DFT results

compound  space group  system  theory  atomic volume [Å³/atom]  measured
yttrium dicarbide (YC2)  P6/mmm  -  rSCAN  11  YC2 (I4/mmm): volume = 13.95 Å³/atom (diffraction)
TiWO5  Amm2  -  LDA  13  -
SrBaTi2O6  Amm2  -  PBE  13  -
GeSi5C6  P3m1  -  GFN1-xTB (tight binding)  11  -
Ta2VCN2  Pm  -  r²SCAN  11  -
delta-hafnium nitride  -  -  r²SCAN  12  volume = 11.53 Å³/atom (diffraction)
MgCd2ZnSe4  P1  -  r²SCAN  27  -
hafnium germanate (HfGeO4)  P-4m2  -  PBEsol  10  HfGeO4 (I41/a): volume = 10.34 Å³/atom (diffraction)
NiIn2  P-3m1  -  MACE-MPA-0 (machine-learned potential)  20  -
β-silicon carbide  -  under uniaxial strain of -2.4% in the [001] direction  Tersoff (force field)  10  unstrained SiC (F-43m): volume = 10.35 Å³/atom (diffraction)
In2GaAlN4  Cm  under biaxial strain of +1.6% in the (001) plane  GFN1-xTB (tight binding)  15  -
Ga7P6As  Imm2  under uniaxial strain of -1% in the [100] direction  MACE-MPA-0 (machine-learned potential)  21  -
Y2GaAlN4  P3m1  external pressure of 3 GPa  PBE  14  -
ScInN2  R-3m  -  PET-MAD-S 1.6+D3(BJ) (machine-learned potential)  12  -
D022 titanium trialuminide  -  external pressure of 4.5 GPa  LDA  15  -
Sn2GeSiO8  C2  -  PBEsol  16  -